Computed values

We ran r2SCAN+rVV10 on AlInNa2Se4 [I-4] and found that its magnetic moment per atom is 0.0 μ_B/atom. We ran r2SCAN+rVV10 on Mo3W2Te6Cl6 [P1] and found that its crystallographic density Dx is 6.40 g/cm3, its E_hull (compound itself excluded from the hull) is 51 meV/atom and its E_coh per atom is 4.03 eV atom⁻¹. When FeKSiO4 [P63] is calculated with r2SCAN+U+rVV10, the maximum on-site magnetic moment is 3.80 μ_B, the magnetization is 0.00 T and the FM stabilisation energy against the most favourable competing order is -9 meV per magnetic atom. When WOBr4 [I4] is calculated with PBE, the formation enthalpy is -0.9 eV atom⁻¹. As measured, WOBr4 (tetragonal, I4) has a formation enthalpy of -548 kJ/mol. We ran r2SCAN on YB3O6 [P21] and found that its formation enthalpy is -2.9 eV atom⁻¹. When CdNa2GeO4 [I-4] is calculated with HSE06, the calculated bandgap is 3.8 eV. When CdRhF7 [Cmcm] is calculated with r2SCAN, the calculated smallest direct gap is 0.39 eV. When ClO2F3 [Pnma] is calculated with diffusion Monte Carlo on cohesion (with LDA's fixed nodes, against r2SCAN), the DMC correction to the cohesive energy is -0.27 eV atom⁻¹. When Zn3Ba2As2O2 [I4/mmm] is calculated with r2SCAN+rVV10, the magnetic moment per atom is 0.0 μ_B/atom. When Zn2CdSe3 [Cmc21] is calculated with G0W0 with spin-orbit coupling, the calculated bandgap is 2.3 eV. We ran r2SCAN+U on HfMnO4 [P2/c] and found that its formation enthalpy is -2.8 eV atom⁻¹. When BaYb2F6 [P-62m] is calculated with PBE0, the calculated smallest direct gap is 3.40 eV, the crystallographic density Dx is 7.32 g/cm3 and the E_hull (compound itself excluded from the hull) is 92 meV/atom. We ran r2SCAN on Mn4H7 [P-43m] and found that its magnetic moment per atom is 1.2 μ_B/atom. When LiNi6CoO8 [Fm-3m] is calculated with r2SCAN+U, the formation enthalpy is -1.3 eV atom⁻¹. When InPt [P213] is calculated with r2SCAN, the crystallographic density Dx is 14.32 g/cm3, the E_hull (compound itself excluded from the hull) is 98 meV/atom, the E_coh per atom is 4.57 eV atom⁻¹ and the DOS(EF) is 0.28 per eV per atom. When Au2CdO4 [I41/a] is calculated with HSE06, the calculated smallest direct gap is 2.98 eV. We ran PBE on ScY2B5 [Cmcm] and found that its modulus of rigidity is 132 GPa and its modulus of elasticity is 305 GPa. When Cs3PO3S [P21/m] is calculated with G0W0 with the Bethe-Salpeter equation (from r2SCAN), the G0W0-BSE energy of the first direct exciton is 4.77 eV and the calculated excitonic binding energy entering the optical bandgap is 0.81 eV. We ran r2SCAN on SnAuGd [F-43m] and found that its energy liberated on incorporation of O2 is 9.10 eV per molecule and its first-step O2 uptake by mass is 5.1 %. When ScLiSiO4 [Cmcm] is calculated with PBE, the magnetic moment per atom is 0.0 μ_B/atom. When UThCs2Se6 [Fm-3m] is calculated with r2SCAN+rVV10, the crystallographic density Dx is 5.94 g/cm3, the E_hull (compound itself excluded from the hull) is 69 meV/atom and the E_coh per atom is 4.56 eV atom⁻¹. When InAuS2 [I-42d] is calculated with r2SCAN+rVV10, the crystallographic density Dx is 6.55 g/cm3, the E_hull (compound itself excluded from the hull) is 145 meV/atom and the E_coh per atom is 3.52 eV atom⁻¹. When HfEuO3 [Imma] is calculated with r2SCAN+rVV10, the crystallographic density Dx is 9.36 g/cm3, the E_hull (compound itself excluded from the hull) is 7 meV/atom and the E_coh per atom is 7.20 eV atom⁻¹. We ran HSE06 on AuCuI2 [Cmme] and found that its calculated smallest direct gap is 2.59 eV. We ran PBE on HfAs [P63/mmc] and found that its crystallographic density Dx is 10.31 g/cm3, its E_hull (compound itself excluded from the hull) is 40 meV/atom, its E_coh per atom is 5.64 eV atom⁻¹ and its DOS(EF) is 0.54 per eV per atom. We ran HSE06 on LuLaS3 [Pnma] and found that its calculated bandgap is 3.4 eV. We ran HSE06 on LiBO2 [I-42d] and found that its calculated bandgap is 9.2 eV. In the lab, LiBO2 (P21/c) shows an optical gap of 7.56 eV (vacuum-UV transmission cutoff). We ran r2SCANh on Ra2AcTaO6 [R3] and found that its magnetic moment per atom is 0.0 μ_B/atom. When CoLi2S2 [P-4m2] is calculated with r2SCAN, the maximum on-site magnetic moment is 2.33 μ_B, the magnetization is 0.00 T and the FM stabilisation energy against the most favourable competing order is -73.7 meV per magnetic atom. When Co2B2O5 [C2] is calculated with r2SCAN, the atomic volume is 13 Å3/atom. Experimentally, Co2B2O5 (P-1) has a volume of 9.05 Å³/atom (diffraction). We ran PBE on SnTe2O6 [P21/c] and found that its magnetic moment per atom is 0.0 μ_B/atom. When Pt3MnGe [P4/nmm] is calculated with PBE, the formation enthalpy is -0.4 eV atom⁻¹.